First-principles data

hafnon (HfSiO4) ((110) in-plane biaxial strain of -1%) was studied in r²SCAN (remark: without LO-TO splitting), where its top zone-centre optical mode equals 1041 1/cm. Experiment gives unstrained HfSiO4 (I41/amd) a highest zone-centre phonon of 1022 cm⁻¹ (powder, Raman spectroscopy).
Sr3CaN2Br2 [R-3m] was studied in SevenNet-0 (machine-learned potential) (remark: without LO-TO splitting), where its top zone-centre optical mode equals 335 1/cm.
Sn6SiC [P3m1] ((0001) in-plane biaxial strain of +0.75%) was studied in LDA, where its density of states within about 0.2 eV of the Fermi energy equals 0.278 states/eV per atom.
HgO [P3221] was studied in rVV10 (remark: without LO-TO splitting), where its top zone-centre optical mode equals 527 1/cm.
Within r2SCAN+D3(BJ), GaAlSe3 [Cc] is found to have a CBM effective mass of 0.24 m_0.
Mg2PbHg3Se3Te3 [Cm] was studied in HSE, where its theoretical band gap equals 1.25 eV.
MoSiGe [P3212] (at 9 GPa) was studied in GGA-PBEsol, where its V/N equals 13.4 Å^3/atom.
CuPt-ordered GaAs0.5Sb0.5 [R3m] was studied in r²SCAN (remark: without LO-TO splitting), where its top zone-centre optical mode equals 252 1/cm.
ordered In0.5Al0.5Se [R3m] was studied in GGA-PBEsol, where its C44 equals 27.80 GPa, its ν (Hill average) equals 0.260, its longitudinal wave speed cL in a polycrystal equals 4.062 km s⁻¹, its polycrystalline shear wave velocity equals 2.314 km s⁻¹ and its θD from the mean sound velocity equals 271.0 K.
Within MACE-MPA-0+D3(BJ) (machine-learned potential), LaBiO2S [I4mm] is found to have a heat of formation of -2.26 eV/atom.
Pt2NiAl3 [R3m] ((11-20) in-plane biaxial strain of +1%) was studied in HSE, where its theoretical band gap equals 0.00 eV.
ScPtAg [I4mm] was studied in LDA, where its V/N equals 16.8 Å^3/atom.
In4Al2AsP5 [P3m1] was studied in WC (remark: doubtful: it includes the strain energy of another functional's geometry), where its heat of formation equals -0.30 eV/atom.
Within TASK, Ag2TaAsO6 [P-1] is found to have a CBM effective mass of 0.66 m_0.
Within SevenNet-l3i5 (machine-learned potential), SrPtSi3 [Fmm2] is found to have a V/N of 18.8 Å^3/atom.
Within GGA-PBEsol, Zr4RuCu [Cmmm] (+1% biaxial strain in the (100) plane) is found to have a V/N of 18.8 Å^3/atom.